First-principles data

With HSE06@PBE, we obtain for the (111) facet of vacancy-ordered double perovskite HfCs2Cl6 (slab thickness = 17.8 Å) an electron affinity (EA) of 1.97 eV. Calculations on the (100) facet of Si2CN4 (Aea2, no. 41) (slab thickness = 11.1 Å) with PBE yield an electron affinity (EA) of 2.83 eV. With vdW-DF-C09, we obtain for the (0001) facet of beta-Si3N4 (P6_3/m, no. 176) (slab thickness = 7.3 Å) an electron affinity (EA) of 3.99 eV. When Si3N4 (amorphous) is measured, the electron affinity is 2.1 eV. Calculations on the (11-20) facet of GaInAsSb (R3m, no. 160) (slab thickness = 8.5 Å) with LDA yield an electron affinity (EA) of 4.19 eV. Calculations on the (11-20) facet of 4H-ZnS (slab thickness = 9.5 Å) with PBE yield an electron affinity (EA) of 3.16 eV. In the lab, ZnS (cubic, F-43m) shows an electron affinity of 3.9 eV (298 K). Calculations on an isolated sheet of CdMgCl4 (C2/m, no. 12) (2-layer) with PBEsol+D3(BJ) yield an electron affinity (EA) of 3.93 eV. With LDA, we obtain for the (110) surface of LiAsSe2 (C2/m) (10.8 Å film) an electron affinity (EA) of 4.83 eV. With PBEsol, we obtain for the (001) facet of alpha-cristobalite SiO2 (slab thickness = 8.8 Å) an electron affinity (EA) of 4.45 eV. Measurements on SiO2 (amorphous) find an electron affinity of 0.9 eV (300 K, approximate). Calculations on the (11-20) facet of In2AsSb (R3m, no. 160) (slab thickness = 11.2 Å) with r2SCAN yield an electron affinity (EA) of 4.01 eV. With RPBE, we obtain for the (100) surface of Pb6S5Se (C2/m) (12.8 Å film) an electron affinity (EA) of 3.20 eV. Calculations on the (110) facet of GaTl2InSe4 (P2/m, no. 10) (slab thickness = 17.0 Å) with PBE yield an electron affinity (EA) of 4.36 eV. Calculations on a neutral sulfur antisite on the tungsten site in a sheet of WS2 (36-atom simulation cell) with HSE06 yield an electron affinity (EA) of 4.70 eV. With PBE, we obtain for the (11-20) facet of GeSi3C3Sn (P3m1, no. 156) (slab thickness = 8.3 Å) an electron affinity (EA) of 4.18 eV. Calculations on a (001) thin film of SnBa2O4 (~13 Å thick, outermost Ba replaced by Sr) with PBEsol yield an electron affinity (EA) of 1.97 eV. With HSE06, we obtain for an isolated sheet of HfSeTe an electron affinity (EA) of 4.64 eV. Calculations on the (010) facet of polar orthorhombic ZrO2 (slab thickness = 5.1 Å) with r2SCAN yield an electron affinity (EA) of 3.67 eV. When ZrO2 (phase not stated) is measured, the electron affinity is 2.4 eV. With LDA, we obtain for the (100) facet of In2SeS (Pmn2_1, no. 31) (slab thickness = 4.0 Å) an electron affinity (EA) of 4.55 eV. Calculations on the (10-10) facet of Cd3Se2Te (P6_3mc, no. 186) (slab thickness = 7.6 Å) with PBE+D3(BJ) yield an electron affinity (EA) of 4.23 eV. Calculations on the (100) facet of CoLiPO4 (I-4, no. 82) (slab thickness = 7.1 Å) with PBEsol yield an electron affinity (EA) of 5.43 eV. With PBE, we obtain for the (100) facet of monoclinic Ga2O3 (slab thickness = 12.1 Å) an electron affinity (EA) of 5.05 eV. Measurements on the (100) surface of Ga2O3 (C2/m) find an electron affinity of 4 eV (single crystal, (100) face, photoemission spectroscopy). Calculations on the (11-20) facet of Ga5P3As2 (R3m, no. 160) (slab thickness = 7.8 Å) with LDA yield an electron affinity (EA) of 4.26 eV. With HSE06@PBE, we obtain for a neutral tellurium antisite on the selenium site (next to 3 Bi and 3 Sb) in a sheet of Bi2Sb2Se3Te3 (20-atom simulation cell) (remark: doubtful) an electron affinity (EA) of 4.67 eV. With PBEsol, we obtain for the (10-10) surface of CdMgO2 (R-3m) (5.4 Å film) an electron affinity (EA) of 3.84 eV. With PBE0@PBE, we obtain for an isolated sheet of MoWSe4 (Cm, no. 8) (2-layer) (remark: doubtful) an electron affinity (EA) of 3.22 eV.